DFT results

perovskite KCuF3 (I4/mcm, #140) by PBE0 (remark: in its own antiferromagnetic order) → net moment 0.00 μB/atom
Heusler Co2TiAl (Fm-3m, #225) by revTPSS → net moment 0.25 μB/atom; vs experiment: saturation moment per atom = 0.1875 μB (5 K, SQUID magnetometry)